Simulation summary

BaVF6 (space group R-3) by DFT-LDA -> largest single-site spin moment (m_max) 0.917 μB
CsPrS2 (space group R-3m), pressurized to 1 GPa by r²SCAN -> largest single-site spin moment (m_max) 1.860 μB
RbNaLiNiO2 (space group I-4m2), lattice parameters set to KNaLiNiO2 values by HSE -> largest single-site spin moment (m_max) 0.800 μB
V2GaS4 (space group I41/amd), uniaxially strained by +2% along [110], zero transverse strain by HSE -> largest single-site spin moment (m_max) 2.087 μB
RbNaIrF6 (space group P312) by HSE -> largest single-site spin moment (m_max) 0.636 μB
Ag2CrGaO4 (space group C2/m) by r²SCAN -> largest single-site spin moment (m_max) 2.833 μB
epsilon-Fe3N, moments alternating up-down-up-down by PBEsol+SOC -> largest single-site spin moment (m_max) 1.505 μB, maximum absolute local orbital moment 0.036 μB, energy referenced to the calculation started from parallel spins 142.6 meV per Fe atom; vs experiment: Fe3N (P6322): ordered moment = 2.2 μB (powder, for Fe, 4.2 K, time-of-flight neutron diffraction)
BaCrF6 (space group R-3m), AFM, alternating (10-10) planes by SOGGA -> largest single-site spin moment (m_max) 1.899 μB
C12H14MnN4O14 (space group P-1), pressurized to 0.5 GPa by LDA+U -> largest single-site spin moment (m_max) 3.936 μB
Sr2OsBiO6 (space group R-3), on the lattice of Ba2OsBiO6 by HSE -> largest single-site spin moment (m_max) 2.256 μB
FeIr2 (space group P-3m1), parallel magnetic moments by PBEsol+SOC -> largest single-site spin moment (m_max) 2.276 μB, maximum absolute local orbital moment 0.084 μB
GdYO4 (space group C2/m), ordered C2/m structure with 64% unlike-atom pairs by GGA-PBEsol -> largest single-site spin moment (m_max) 6.775 μB, relative energy E_rel (reference: Cm ordering) 0.157 meV atom⁻¹
WNi7 (space group Fm-3m), under uniaxial strain of +2.4% in the [111] direction by r²SCAN (remark: doubtful) -> largest single-site spin moment (m_max) 0.893 μB
PuF3 (space group P63/mmc) by mBEEF -> largest single-site spin moment (m_max) 5.051 μB
VInSbF6 (space group P3), spins parallel by PBEsol+SOC -> largest single-site spin moment (m_max) 2.578 μB, maximum absolute local orbital moment 0.056 μB
ordered MnTa0.5Nb0.5O4 (space group P2) by PBEsol+SOC -> largest single-site spin moment (m_max) 3.561 μB, maximum absolute local orbital moment 0.010 μB